DFT results

ZrSSe (P3m1) | PBE+D3(BJ) | formation energy per atom: -1.52 eV atom⁻¹
TiPtCuAl₃ (No. 38), 1.5 GPa | PBEsol | density of electronic states g(E) within roughly 0.2 eV on either side of the Fermi level: 0.463 states/eV per atom
Nb2CN (C2/m), -4.5% biaxial strain in the (001) plane | PBE | lattice parameter along the a axis: 9.520 angstrom | b: 4.235 angstrom | cell parameter along the c axis: 6.552 angstrom | D_calc: 8.434 g cm⁻³ | mean nearest-neighbour distance: 2.119 angstrom | shortest N–neighbor distance in the first coordination shell: 2.118 angstrom
perovskite gadolinium scandate | PBEsol | magnetization M: 1.40 μB/atom
HgTe (F-43m) | PBE | atomic volume: 37.2 A^3/atom [observed: volume 33.70 Å³/atom (diffraction)]
matlockite-type PbFBr | PBE | atomic volume: 24.0 A^3/atom [observed: volume 22.10 Å³/atom (diffraction)]
Hf₂MnGa₂Si (No. 57) | PBE | formation energy per atom: -0.38 eV atom⁻¹
Hf3Si3N8 (Imm2), on the lattice of Ge3Si3N8 | PBE | mean nearest-neighbour distance: 1.803 angstrom | average Hf-site bond length (first coordination sphere): 2.022 angstrom
ordered GaAs₀.₂₅Sb₀.₇₅ (No. 8), 1.5 GPa | LDA | atomic volume: 26.1 A^3/atom
ordered Mg₀.₅Zn₀.₅O (No. 160) | PET-MAD-S 1.6 (machine-learned potential) | atomic volume: 11.8 A^3/atom
LiCrS₂ (No. 164) | CHGNet 0.3.0 (machine-learned potential) (remark: not the ground state) | bulk modulus: 61 GPa
BaSrFeBiO₆ (No. 216) | PBEsol (remark: not the ground state) | magnetization M: 0.29 μB/atom
Ga₅AlP₃As₃ (No. 8), uniaxial strain ε = +2% along [100] | GFN1-xTB (tight binding) | strain-induced change in total energy: 1.937 meV per atom | uniaxial stress σ (positive in tension): 1.371 GPa
CsAgF₂ (No. 123) | PBE | electron band mass: 0.46 m_e
CsCl-type LiAg (No. 221), uniaxial strain ε = +2% along [110] | vdW-DF-C09 | atomic volume: 15.1 A^3/atom [observed: unstrained LiAg (Pm-3m): volume 15.90 Å³/atom (diffraction)]
CaH₂O₂, freestanding sheet, both in-plane lattice constants changed by +3% | PET-OMat-S (machine-learned potential) | lowest zone-centre optic mode frequency (negative when imaginary): 223.4 cm-1